In experiments on P2Si (Pa-3), a = 5.704 Å (cubic pyrite-type, powder X-ray diffraction). When pyrite-type P$_2$Si is calculated with GGA-PBEsol, the lattice parameter a is 5.691 Å.

We ran r2SCAN0 on BaMn2As2 (I4/mmm) (on the r2SCAN structure) and found that its calculated minimum vertical gap between the valence and conduction bands is 2.21 eV.

Experiment gives YbP (Fm-3m) an ordered moment of 0.79 μB (for Yb). We ran rVV10 on YbP (Fm-3m) and found that its spin moment at the Yb site is 0.00 Bohr magnetons.

When body-centered cubic Nb is calculated with SCAN, the net magnetization is 0.00 μB per atom.

When CSTi$_2$ MAX phase is calculated with OFR2, the stiffness matrix element C33 is 376 GPa, the stiffness matrix element C44 is 167 GPa and the stiffness matrix element C66 is 123 GPa.

Measurements on AsS4Tl3 (Pnma) find a volume of 27.39 Å³/atom (diffraction). When AsS$_4$Tl$_3$ fangite is calculated with HSEsol, the volume is 27.2 Å³/atom.

Experimentally, BaMoO4 (I41/a) has a bulk modulus of 56 GPa (scheelite, high-pressure synchrotron powder X-ray diffraction). When tetragonal BaMoO$_4$ is calculated with revPBE+D3, the compression modulus is 57 GPa.

In the lab, PtSe2 (P-3m1) shows a = 3.732, c = 5.072 Å (CdI2 type). We ran BEEF-vdW on PtSe$_2$ (P$\bar{3}$m1, trigonal) and found that its lattice parameter a is 3.771 Å and its unit-cell parameter c is 5.994 Å.

We ran r2SCAN meta-GGA on ThCr2Si2-type As$_2$BaPd$_2$ and found that its volume is 21.3 Å³/atom.

Measurements on ZrAu2 (I4/mmm) find a = 3.544, c = 8.732 Å (MoSi2 type). When ZrAu2 (I4/mmm) is calculated with vdW-DF-cx, the lattice parameter a is 3.546 Å and the unit-cell parameter c is 8.759 Å.

In the lab, CeTe3 (Cmcm) shows b = 26.02 Å (single crystal, X-ray diffraction, on the paper's own axes). When CeTe$_3$ (Cmcm, orthorhombic) is calculated with revPBE (remark: it relaxed far from the starting structure), the lattice parameter a is 4.432 Å, the b-axis lattice constant is 32.006 Å and the unit-cell parameter c is 4.479 Å.

Experiment gives CsI (Pm-3m) a formation enthalpy of -337 kJ/mol (298 K). When B2 CsI is calculated with HSE06+D3, the enthalpy of formation is -1.77 eV per atom.